Calculated properties

CdCl3Mg2P (P4/mmm) by PBE -> bulk modulus 53 GPa
C (Fd-3m), -2% uniaxial strain along [001] by vdW-DF-cx -> V/N 5.6 Å³/atom; vs lab value: unstrained C (Fd-3m): volume 5.67 Å³/atom (303 K, diffraction)
2H-WSe2 (P63/mmc), -0.5% biaxial strain in the (0001) plane by r2SCAN -> theoretical Eg (direct) 1.756 eV; vs lab value: unstrained WSe2 (2H, P63/mmc): smallest direct gap 1.78 eV (single crystal, 117 K, A exciton series limit, n = 2 to 5, thickness above 200 nm, exciton absorption series)
Ba3Co4O12Sr (Pm), alternating spin-up and spin-down (001) planes by AM05+U -> magnetic moment 0.00 μ_B/atom
AuCu2 (I4/mmm) by WC -> theoretical energy band gap 0.00 eV
orthorhombic NiSiTi, under biaxial strain of +2% in the (001) plane by rev-vdW-DF2 -> electronic density of states near the Fermi level (within about 0.4 eV) 0.578 states/eV per atom
Li13Sn5 (P-3m1), at 3 GPa by r²SCAN+D3(BJ)-ATM -> V/N 16.2 Å³/atom; vs lab value: Li13Sn5 (P-3m1) at ambient pressure: volume 18.20 Å³/atom (diffraction)
4H-CSi, initially P63mc by PBEsol+D3(BJ) -> bulk modulus 225 GPa; vs lab value: bulk modulus 220 GPa (4H, 300 K)
MoTe4W (P-6m2), [1-100] axis strained uniaxially by +0.8% by rVV10 (remark: without LO-TO splitting) -> ω_max(Γ) 271 cm⁻¹
ErCo3Si2 (Imma) by PBE -> V/N 13.4 Å³/atom
Hg2K2PSb (P-6m2) by MACE-MPA-0+D3(BJ) (machine-learned potential) -> bulk modulus 29 GPa
Ba2CaCl6 (I4/mmm) by PET-MAD-S 1.6 (machine-learned potential) -> enthalpy of formation -2.77 eV atom⁻¹
SnGeSiS6 (Cc), at 3 GPa by LDA -> theoretical energy band gap 1.48 eV
KNa2Co2O4 (Fdd2) by r2SCAN -> magnetic moment 0.11 μ_B/atom
Si2N2O (Cmc21), +3% biaxial strain in the (010) plane by PET-OMat-S+D3(BJ) (machine-learned potential) -> strain energy 21.20 meV atom⁻¹, mean in-plane stress σ∥ (positive = tensile) 9.592 GPa
Au3IrPd2 (C2/m) by PBEsol -> electronic density of states near the Fermi level (within about 0.2 eV) 0.939 states/eV per atom
O8Rb3Ta (I-42m), [100] axis strained uniaxially by +2.4% by PET-MAD-S 1.6 (machine-learned potential) -> strain energy 2.076 meV atom⁻¹, uniaxial stress (+ tensile, − compressive) 1.632 GPa
Ga2N5Sc2Y (R-3m) by PET-OMat-S (machine-learned potential) -> bulk modulus 180 GPa
Al2NiTi (I4/mmm), under uniaxial strain of +4.5% in the [001] direction, other dimensions fixed by MEAM (force field) (remark: doubtful: it relaxed to a cell whose proportions differ from the given one's by over 8%) -> strain energy 13.61 meV atom⁻¹, uniaxial stress (+ tensile, − compressive) 6.078 GPa
CaSnTi2O6 (P4mm) by PBEsol (remark: doubtful) -> me* 0.83 m_0
HfW2Mo3N6 (P-3m1), +0.75% biaxial strain in the (11-20) plane by PBEsol -> ε⊥ (normal to the (11-20) plane) -0.540 %
BaSe3Zr (Pnma) by r2SCAN -> Voigt–Reuss–Hill shear modulus 26.23 GPa, VRH-averaged elastic modulus E 66.18 GPa, Poisson's ratio (Hill) 0.262, aggregate compressional wave velocity VP 3.830 km s⁻¹, vt (polycrystal) 2.176 km s⁻¹
Sc2GaAl2P5 (Imm2) by PBEsol -> enthalpy of formation -0.64 eV atom⁻¹
NbNi6Ta (Pmm2) by PBE -> cell parameter a 4.252 Å, b lattice parameter 5.113 Å, c 4.552 Å, density ρ 10.51 g/cm^3, avg. NN distance rNN 2.535 Å, smallest first-neighbour distance of tantalum 2.560 Å